At the vdW-DF2 level, AgHf [P4/nmm, tetragonal] shows a K0 of 96 GPa.
According to v2-sregTM, Sr2MgPd4Sb3 [P-4m2] (+1.2% biaxial strain in the (100) plane) has a near-Fermi-level density of states (DOS, window half-width ≈ 0.2 eV) of 0.426 states/eV per atom.
According to r2SCAN+rVV10, S2Te4V3 [P3m1, trigonal] (treated as non-magnetic) has a near-Fermi-level density of states (DOS, window half-width ≈ 0.4 eV) of 0.855 states/eV per atom.
At the HSE03 level, L10 CoPt [P4/mmm] (-2.25% biaxial strain in the (001) plane) shows an atomic volume of 14.0 Å^3/atom. As measured, unstrained CoPt (P4/mmm) has a volume of 13.34 Å³/atom (diffraction).
According to r²SCAN, Au6InTi [C2/m, monoclinic] has an atomic volume of 17.7 Å^3/atom.
According to LAK, B1 cerium mononitride ((111) biaxial strain, ε = +1%) has a near-Fermi-level density of states (DOS, window half-width ≈ 0.2 eV) of 1.270 states/eV per atom, a ⟨vF⟩ of 2.027 10⁵ m/s, an energy difference ΔE with respect to the unstrained lattice of 2.730 meV/atom and an average in-plane normal stress (+ tensile, − compressive) of 2.679 GPa.
At the PBEsol+DMFT level, FeNi3 [P63/mmc, hexagonal] shows a maximum long-time d-shell magnetic moment in the paramagnetic phase of 2.464 μB and an instantaneous d-shell moment (maximum over sites) of 2.713 μB.
According to MACE-MPA-0 (machine-learned potential), Ba3GeO5 [P-43m, cubic] has a K0 of 68 GPa.
According to r²SCAN, cesium vanadium trichloride [P63/mmc, hexagonal] ((0001) biaxial strain, ε = +0.5%) (remark: doubtful: the run may have ended in a false, metastable or unconverged electronic or spin state) has a net magnetic moment μ of 0.45 Bohr magnetons per atom.
At the r²SCAN level, Ba2VO3H [Immm] shows a lattice parameter a of 3.882 Å, a unit cell dimension b of 4.015 Å, a lattice constant c of 13.40 Å, a ρ of 5.956 g cm⁻³ and an average nearest-neighbour interatomic distance of 2.197 Å.
At the WC level, Co2Mg [Fd-3m, cubic] shows a net magnetic moment μ of 0.92 Bohr magnetons per atom.
At the GGA-PBEsol level, Cu3Sn [P63/mmc, hexagonal] ((11-20) biaxial strain, ε = +1.2%) shows an energy difference ΔE with respect to the unstrained lattice of 1.473 meV/atom and an average in-plane normal stress (+ tensile, − compressive) of 1.549 GPa.
According to r²SCAN, Au3Ba2Ga4Pd [P-4m2, tetragonal] has a lattice parameter a of 4.610 Å, a lattice constant c of 10.55 Å, a ρ of 9.260 g cm⁻³ and an average nearest-neighbour interatomic distance of 2.807 Å.
According to PET-OMat-S (machine-learned potential), Hf4Ni [Ibam, orthorhombic] has an atomic volume of 19.9 Å^3/atom.
According to GGA-PBEsol, MgRh2Ta [Fm-3m, cubic] has a near-Fermi-level density of states (DOS, window half-width ≈ 0.2 eV) of 0.752 states/eV per atom, a ⟨vF⟩ of 3.112 10⁵ m/s, a second-order elastic constant C11 of 192.3 GPa, a second-order elastic constant C12 of 211.7 GPa and a second-order elastic constant C44 of 92.45 GPa.
At the rev-vdW-DF2 level, 6R-tantalum(IV) sulfide ((0001) biaxial strain, ε = -1.5%) shows a near-Fermi-level density of states (DOS, window half-width ≈ 0.2 eV) of 0.556 states/eV per atom, an energy difference ΔE with respect to the unstrained lattice of 6.990 meV/atom and an average in-plane normal stress (+ tensile, − compressive) of -3.821 GPa.
According to HISS, C4H6N4O3Se2 [P-1] has an effective mass of electrons of 2.38 m_e.
According to rSCAN, BCuHgSe4Zn [I-4, tetragonal] has an effective mass of electrons of 0.09 m_e.
At the r²SCAN level, Ge [P63/mmc] shows a ρ of 6.392 g cm⁻³, an average nearest-neighbour interatomic distance of 2.956 Å, a lattice parameter a of 2.956 Å, a lattice constant c of 9.972 Å and an avg. NN distance at the Ge site (12 neighbors) of 2.989 Å. Measurements on Ge (diamond, Fd-3m) find a density of 5.36 g/cm³ (293 K).
According to HSE, BeCdHgS3 [Cm, monoclinic] has an atomic volume of 21.3 Å^3/atom.
At the HSE level, Cu2InY2 [P4/mbm, tetragonal] (+0.8% strain applied along the [110] axis) shows an atomic volume of 21.5 Å^3/atom.
At the r²SCAN level, hcp cadmium metal shows a lowest ω_opt(Γ) (< 0 if imaginary) of 35.40 cm^-1.
According to HSE, Y3PdNiCuAl3 [P-6] has a formation energy of -0.73 eV/atom.
At the rev-vdW-DF2 level, CuS6V2 [C2/m, monoclinic] (remark: doubtful) shows a near-Fermi-level density of states (DOS, window half-width ≈ 0.2 eV) of 0.463 states/eV per atom.